Q: What does DFT-r2SCAN give for Cu10CoNi (I4/mmm) (on the lattice of Ir10CoNi) (remark: without LO-TO splitting)?
A: The highest zone-center phonon frequency is 173 cm⁻¹.

Task: estimate the DFT-PBEsol result for the barium aluminum oxide Ba3AlO (Pm-3m, no. 221).
Answer: density of states within about 0.2 eV of the Fermi level 0.943 states/eV per atom, shear modulus (Hill average) 18.18 GPa, Young's modulus (Hill average) 46.88 GPa, elastic constant C11 59.88 GPa, elastic constant C12 25.72 GPa and elastic constant C44 18.95 GPa

Q: What does spline MEAM (force field) give for bct Si (I4/mmm)?
A: The volume is 20.8 Å³ per atom.
When Si (Fd-3m) is measured, the volume is 20.02 Å³/atom (diffraction).

Q: What does DFT-PBEsol give for K3H2F (Immm, no. 71) (P = 4.5 GPa) (remark: without LO-TO splitting)?
A: The highest zone-center phonon frequency is 825 cm⁻¹.